formula & space group & theory & result & experiment \\
\hline
ZrScBa2Se6 & Fm-3m, no. 225 & r2SCAN+rVV10 & volume 28.4 Å³ per atom & - \\
PdTl3Na3O8 & R-3m, no. 166 & r²SCAN & calculated band gap 1.42 eV & - \\
TiCoSr2O6 & Fm-3m, no. 225 & r2SCAN+U & energy of formation -2.66 eV per atom & - \\
C10H14F6N2O4V2 & P-1, no. 2 & HSE06 & calculated least direct gap 2.54 eV & - \\
Au8Sr3 & Immm, no. 71 & r²SCAN & plasma frequency 3.95 eV; rms Fermi velocity 6.85 ×10⁵ m/s; resistivity times mean free path 24.1 ×10⁻¹⁶ Ω m²; lowest plasma frequency 3.11 eV; highest plasma frequency 4.47 eV; resistivity times mean free path along best axis 19.9 ×10⁻¹⁶ Ω m² & - \\
Ga6ZnLa & P4/mmm, no. 123 & r²SCAN & electrons per atom (filled shells, Ga 4s) 1.1; band centre from the Fermi level (filled shells, Ga 4s) -6.87 eV; electrons per atom (filled shells, Ga 4p) 2.2; band centre from the Fermi level (filled shells, Ga 4p) -3.84 eV & - \\
AlAu6Ba2Si & Immm, no. 71 & r²SCAN & interband ε2 (0.5 eV) 61; interband ε2 (0.75 eV) 46; interband ε2 (1 eV) 27; interband ε2 (1.25 eV) 14; interband ε2 (1.5 eV) 12; interband ε2 (2 eV) 11 & - \\
LuRb3Sb2O6 & P-3m1, no. 164 & r²SCAN & field gradient Vzz (Lu) -1.29 ×10²¹ V/m²; field gradient's asymmetry (Lu) 0.00; quadrupole coupling size (Lu) 109 MHz; highest NQR line (Lu) 23.3 MHz; field gradient Vzz (Sb) -30.2 ×10²¹ V/m²; field gradient's asymmetry (Sb) 0.00 & - \\
AuPt4Sr2As3 & P-4m2, no. 115 & r²SCAN & resistivity times mean free path along worst axis 32.0 ×10⁻¹⁶ Ω m² & - \\
Sr3TeSe2 & Immm, no. 71 & r2SCAN+rVV10 shifted to the HSE06 gap & refractive index at long wavelengths 2.23; electronic permittivity 4.99; refractive index at 589 nm 2.36; birefringence at long wavelengths 0.003; birefringence at 589 nm 0.005; Abbe number 12 & - \\
WLi4O5 & P-1, no. 2 & HSE06 & calculated band gap 5.09 eV & band gap 4.12 eV (powder, UV-Vis diffuse reflectance) \\
GdPdAl & P-62m & r²SCAN & interband ε2 (3 eV) 10; interband ε2 (5 eV) 7.8 & - \\
Cr4FeLiO8 & F-43m, no. 216 & r2SCAN+U & mean Bader basin volume (Li) 3.1 Å³; mean Bader basin volume (Fe) 9.8 Å³; mean Bader basin volume (Cr) 7.6 Å³; mean Bader basin volume (O) 12.4 Å³ & - \\
GdRb3P2S8 & P21, no. 4 & r2SCAN+rVV10 & volume 26.2 Å³ per atom & - \\
Ga4IrNi3Ca2 & P-4m2, no. 115 & r²SCAN & states at the Fermi level per eV per atom of its element (Ca 3d) 0.33; states at the Fermi level per eV per atom of its element (Ni 3d) 0.44; states at the Fermi level per eV per atom of its element (Ir 5d) 0.33; states at the Fermi level per eV per atom of its element (Ga 4s) 0.058; states at the Fermi level per eV per atom of its element (Ga 4p) 0.41 & - \\
CoMnP2O8 & P21/m, no. 11 & r2SCAN+U & electron mass (along b) 1.2 m_e; electron mass (along a) 3.7 m_e & - \\